Computed values

crystal; symmetry; system; method; result; experiment
Cd4Hg3Te7; #160; Mn_Cd (site 3 of 4), 1 in 12; HSE06; "theoretical largest energy gap near the Fermi level 0.615 eV; theoretical HOMO-LUMO energy gap ΔE_HL 0.615 eV; net magnetic moment of the simulation cell (spin only) 5 Bohr magnetons; max. atomic spin moment m_s 4.642 Bohr magnetons"; -
BaAg2GeS4(001) surface; #23; 11.9 Å film; r²SCAN; electron affinity (EA) 3.5 eV; -
NaO2Br(010) surface; #14; 17.0 Å film; WC; ionization potential 4.2 eV; -
KNa2YCl6; #146; V_Cl⁰ (site 1 of 2), 30-atom cell; r²SCAN; "mean radial displacement of the defect's first coordination shell (positive outward) -0.017 Å; maximum atomic displacement in the host lattice 0.099 Å"; -
ordered Mg0.4Cd0.6S0.6Te0.4(11-20) surface; #160; 8.5 Å film; sX-LDA; theoretical electronic band gap 2.0 eV; -
Sc4RhPd3(110) surface; #123; 4.5 Å film; GGA-PBEsol; average DOS within approximately ±0.2 eV of the Fermi level 0.740 states/eV per atom; -
CrTaC2(110) surface; #123; 4.3 Å film; GGA-PBEsol; surface formation energy 1.7 J/m²; -
Ca3SnF2; Cmcm; neutral F vacancy, 24-atom cell, from the pure elements; r²SCAN; formation energy 6.7 eV; -
TaNb2(001) surface; #139; 19.7 Å film; GGA-PBEsol; work function φ 3.8 eV; -
KNa2Sb; #225; -; HISS; theoretical direct gap E_g,dir 1.829 eV; band gap 1.0 eV
ordered PbS0.5Se0.5(110) surface; #141; 8.5 Å film; HSEsol; theoretical direct gap E_g,dir 1.878 eV; bulk PbS0.5Se0.5 (alloy, Fm-3m): band gap 0.33 eV (300 K)
Ba2Pt4InSn(10-10) surface; #164; 8.0 Å film; HSE06; theoretical electronic band gap 0.0 eV; -